## cubic Al3BN4 (#215)
SevenNet-l3i5 (machine-learned potential) results
formation energy: -1.17 eV per atom

## BN (Fmm2), +1.5% biaxial strain in the (010) plane
r2SCAN+rVV10 results
calculated band gap: 3.79 eV
lab value: unstrained BN (hexagonal, P63/mmc): band gap 5.9 eV

## tetragonal Zn2SSe (#115)
GGA-PBEsol results
lowest optical phonon at the zone centre (negative if imaginary): 69.46 cm⁻¹

## hexagonal Fe2Cu2InAl (#187)
GGA-PBE results
density of states at the Fermi level: 0.995 states/eV per atom
spin polarisation near the Fermi level: -64.57 %
largest spin moment on one atom: 2.404 μB

## trigonal Ru4Pt (#164), -2% biaxial strain in the (0001) plane
r²SCAN results
lattice constant a: 2.662 Å
lattice constant c: 22.13 Å
density: 14.66 g/cm³
mean distance to the nearest neighbour: 2.628 Å
shortest distance from Pt to its first shell of neighbours: 2.662 Å
longest distance from Pt to its first shell of neighbours: 2.943 Å

## tetragonal ReMoO6 (#123)
CHGNet 0.3.0 (machine-learned potential) results
elastic constant C44: 47.42 GPa
Poisson's ratio (Hill average): 0.300
longitudinal speed of sound in a polycrystal: 7.426 km/s
transverse speed of sound in a polycrystal: 3.970 km/s
elastic Debye temperature: 547.9 K

## HgZn3S4 (P3m1), +1.5% biaxial strain in the (0001) plane
GGA-PBE results
strain normal to the (0001) plane: -0.946 %

## rhombohedral Y2Ga3Al2N7 (#160)
GGA-PBEsol results
electron effective mass: 0.40 electron masses

## orthorhombic Nb2CoNi (#47), on the lattice of Mo2CoNi
GGA-PBE results
mean distance to the nearest neighbour: 2.624 Å
mean distance from the Nb site to its 12 nearest neighbours: 2.643 Å

## LaAlRu (Imma), +2.25% biaxial strain in the (001) plane, other dimensions held
PET-MAD-S 1.6 (machine-learned potential) results
energy relative to the unstrained cell: 12.34 meV/atom
mean in-plane stress, positive in tension: 4.158 GPa

## tetragonal LaBiAl2O6 (#132)
MACE-MPA-0 (machine-learned potential) results
highest zone-centre vibration of the computed cell: 698.4 cm⁻¹
energy relative to the I-42m order: 1.277 meV/atom

## monoclinic NaHSeO4 (#14), -1.2% uniaxial strain along [001]
r²SCAN results
lattice constant a: 5.263 Å
lattice constant b: 7.931 Å
lattice constant c: 9.171 Å
density: 3.111 g/cm³
mean distance to the nearest neighbour: 1.554 Å
shortest distance from O to its first shell of neighbours: 1.009 Å
lab value: NaHSeO4 (P21/c): a = 5.295, b = 7.873 Å (diffraction structure determination, on the paper's own axes)

## epsilon-FeSi (#198), +1% biaxial strain in the (111) plane
SevenNet-l3i5 (machine-learned potential) results
energy relative to the unstrained cell: 2.191 meV/atom
mean in-plane stress, positive in tension: 3.122 GPa

## monoclinic TiPt2CoSi4 (#6)
MACE-MPA-0 (machine-learned potential) results
formation energy: -0.57 eV per atom

## monoclinic La2Ag2ZnSn (#7)
GGA-PBEsol results
mean distance from the Ag site to its 3 nearest neighbours: 2.727 Å

## orthorhombic MnCo2Ni (#51)
GGA-PBE results
density of states within about 0.2 eV of the Fermi level: 1.613 states/eV per atom
spin polarisation near the Fermi level: 6.60 %
largest spin moment on one atom: 2.500 μB

## TlGaAlSb3 (Imm2)
SevenNet-0 (machine-learned potential) results
lowest optical phonon at the zone centre (negative if imaginary): 41.65 cm⁻¹

## tetragonal Mn2Fe2PtNi5 (#99), -1% uniaxial strain along [001]
RPBE results
density of states within about 0.2 eV of the Fermi level: 0.989 states/eV per atom
spin polarisation near the Fermi level: -48.79 %
largest spin moment on one atom: 3.469 μB

## orthorhombic CoNiSi2 (#31)
GGA-PBE results
formation energy: -0.53 eV per atom

## orthorhombic BaCaH4 (#31)
PET-OMat-S (machine-learned potential) results
remark: without LO-TO splitting
highest zone-center phonon: 1007 cm⁻¹

## orthorhombic CoWP (#62), -1% uniaxial strain along [010]
CHGNet 0.3.0 (machine-learned potential) results
remark: doubtful: it relaxed to a cell whose proportions differ from the given one's by over 8%
energy relative to the unstrained cell: 0.097 meV/atom
uniaxial stress, positive in tension: -0.358 GPa

## tetragonal In2PAs (#115)
PET-OMat-S (machine-learned potential) results
volume: 28.0 Å³ per atom

## tetragonal ZrTiSe4 (#115), at 0.5 GPa
PBE+D3(BJ) results
volume: 21.9 Å³ per atom
lab value: ZrTiSe4 (P2/m) at ambient pressure: volume 23.13 Å³/atom (diffraction)

## antifluorite K2Se, -1.5% biaxial strain in the (001) plane
GGA-PBEsol results
electron effective mass: 0.32 electron masses